First-principles data

According to DFT-PBEsol, a neutral nitrogen vacancy defect (Vac_N) (site 3 of 5) in ordered Ga₀.₄Al₀.₆N in R3m (40-atom supercell) has a calculated widest gap near the Fermi level of 1.756 eV and a calculated gap between filled and empty levels of 0.000 eV. In the lab, Ga0.4Al0.6N (alloy, P63mc) shows a band gap of 5.0 eV (film, 10 K, band-edge photoluminescence peak). At the DFT-HSE06 level, a cadmium-on-zinc substitution (Cd_Zn) (site 2 of 3) in α-trizinc diphosphide (1 out of 24) shows a calculated widest gap near the Fermi level of 1.142 eV and a calculated gap between filled and empty levels of 1.142 eV. Measurements on undoped Zn3P2 (tetragonal, P42/nmc) find a band gap of 1.5 eV (direct). At the DSH level, BaSb₂B₂O₇ in R32 shows a calculated widest gap near the Fermi level of 4.497 eV and a calculated gap between filled and empty levels of 4.497 eV. At the DFT-HSE06 level, Bi substituting for Ge in Li2CdGeO4 in Pmn21 (1 in 4) shows a calculated widest gap near the Fermi level of 1.540 eV, a calculated gap between filled and empty levels of 1.131 eV, a net spin moment of the cell of 1 μB and a largest spin moment on one atom of 0.208 μB.